Simulation summary

We ran DFT (PBEsol) on triclinic Zn3V2O8 (space group P-1) and found that its V/N is 12.3 Å3/atom.
When rhombohedral Al3B2P5 (space group R3m) is calculated with DFT (PBEsol), the V/N is 16.8 Å3/atom.
We ran SevenNet-l3i5 (machine-learned potential) on orthorhombic ordered SrSe0.25Te0.75 (space group Cmmm) and found that its formation energy from the elements is -1.82 eV per atom.
We ran DFT (r2SCAN) on tetragonal CaPb2SnTe4 (space group P4/mmm) (+2.4% biaxial strain in the (001) plane) and found that its strain energy per atom is 13.15 meV per atom and its ⟨σ_∥⟩ (tension positive) is 2.423 GPa.
We ran PET-MAD-S 1.6 (machine-learned potential) on orthorhombic BaMgF4 (space group Cmc21) and found that its V/N is 14.4 Å3/atom. Measurements on it find a volume of 14.47 Å³/atom (150 K, diffraction).
We ran PET-MAD-S 1.6 (machine-learned potential) on hexagonal KInSi (space group P-6m2) and found that its formation energy from the elements is -0.11 eV per atom.
When orthorhombic ordered Cd0.4Zn0.6S0.4Se0.6 (space group Imm2) (-1.5% uniaxial strain along [010]) is calculated with DFT (r2SCAN), the V/N is 23.5 Å3/atom.
We ran hybrid DFT (HSE06) on rhombohedral Sr2RuGa (space group R3m) (remark: doubtful) and found that its mean Fermi velocity ⟨v_F⟩ is 3.261 10⁵ m/s.
When Ba2SrS3 (space group P-3m1) is calculated with MS0, the V/N is 31.4 Å3/atom.
We ran hybrid DFT (HSE06) on hexagonal AuGa (space group P63/mmc) and found that its DOS within ~0.2 eV of E_F is 0.277 states/eV per atom and its mean Fermi velocity ⟨v_F⟩ is 12.95 10⁵ m/s.
We ran DFT (PBEsol) on orthorhombic ordered Mo1.5W0.5N (space group Pmm2) and found that its DOS within ~0.2 eV of E_F is 0.374 states/eV per atom.
We ran PET-MAD-S 1.6 (machine-learned potential) on CaZrHf2O7 (space group C2) (+1% biaxial strain in the (001) plane) and found that its lowest optical-branch frequency at the BZ center (negative for an imaginary mode) is 46.55 1/cm.
When ClF (space group P21/c) (at 1.5 GPa) is calculated with rVV10 (remark: without LO-TO splitting), the highest optical phonon frequency at Γ is 608 1/cm.
We ran DFT (PBEsol) on rhombohedral KCl3 (space group R-3m) and found that its lowest optical-branch frequency at the BZ center (negative for an imaginary mode) is 72.03 1/cm.
We ran SG4 on hexagonal Tl3CO3F (space group P63/m) and found that its electron effective mass is 0.90 m₀.
We ran PET-OMat-S (machine-learned potential) on rhombohedral ZnSnF6 (space group R-3) (+3% biaxial strain in the (0001) plane) and found that its strain energy per atom is 1.695 meV per atom and its ⟨σ_∥⟩ (tension positive) is 0.668 GPa.
When K2Li4AsSb (space group Pmm2) is calculated with WC, the calculated band gap is 0.72 eV.
We ran DFT (PBEsol) on tetragonal MgCu4P2 (space group P42/mnm) (-2.4% biaxial strain in the (001) plane, other dimensions held) (remark: without LO-TO splitting) and found that its highest optical phonon frequency at Γ is 400 1/cm.
We ran PET-OMat-S+D3(BJ) (machine-learned potential) on orthorhombic ordered Cd0.25Hg0.75S0.75Te0.25 (space group Pmn21) and found that its V/N is 27.9 Å3/atom.
When tetragonal ZrNi2Cu (space group I4/mmm) is calculated with DFT (PBEsol), the incompressibility is 176 GPa.
When tetragonal Sc2HfGaC (space group P4/mmm) is calculated with PET-OMAD-S (machine-learned potential), the G_H is 85.24 GPa, the Hill Young's modulus E_H is 204.0 GPa, the C11 is 244.2 GPa, the C12 is 32.83 GPa, the C13 is 40.04 GPa and the C33 is 301.1 GPa.
We ran DFT (r2SCAN) on orthorhombic AuAlO2 (space group Pna21) and found that its formation energy from the elements is -1.79 eV per atom.
When Ti3Pt5 (space group P4/mmm) is calculated with hybrid DFT (HSE06), the calculated band gap is 0.00 eV.
When Sr3Ca3GeO8 (space group C2/m) (+3% biaxial strain in the (001) plane, other dimensions held) is calculated with r²SCAN+D3(BJ), the calculated band gap is 2.33 eV.